First-principles data

* TiNi2Si2 in I4/mmm: LDA minimum optical phonon frequency ω_min at the Γ point (imaginary modes negative) 182.8 1/cm
* AuAg2In in I-4m2: optB88-vdW density of electronic states g(E) within roughly 0.2 eV on either side of the Fermi level 0.312 states/eV per atom, mean magnitude of the group velocity on the Fermi surface 11.99 10⁵ m/s
* B19 TiAu in Pmma, +0.5% biaxial strain in the (001) plane: r²SCAN volume 16.9 Å^3/atom [observed: unstrained TiAu (Pm-3m): volume = 17.23 Å³/atom (diffraction)]
* Sn3Ge3S3TeSe2 in Cm: GGA-PBEsol E_f -0.32 eV/atom
* Al4NSb3 in I-42m, +1.5% uniaxial strain along [110]: LDA density of electronic states g(E) within roughly 0.2 eV on either side of the Fermi level 0.088 states/eV per atom
* InGa2P2Sb in Imm2, [010] axis strained uniaxially by -2.25%: LDA volume 23.6 Å^3/atom
* Y3CuZn2 in P4/mmm: GGA-PBEsol bulk resistivity at room temperature 69.0 uOhm cm
* CsRbNa2S2 in P4mm: MACE-MPA-0+D3(BJ) (machine-learned potential) volume 28.3 Å^3/atom
* InAl2As3 in Imm2, pressurized to 4 GPa: HSE calculated band gap 1.95 eV
* Cs4Sn4Br5Cl7 in Pm: r²SCAN+D3(BJ) mean electronic dielectric constant ε∞ 3.556, long-wavelength index of refraction (isotropic average) 1.886
* Ni6In5Sn in R32: r²SCAN volume 17.3 Å^3/atom
* AsSb3STe5 in R3m: optB88-vdW volume 30.9 Å^3/atom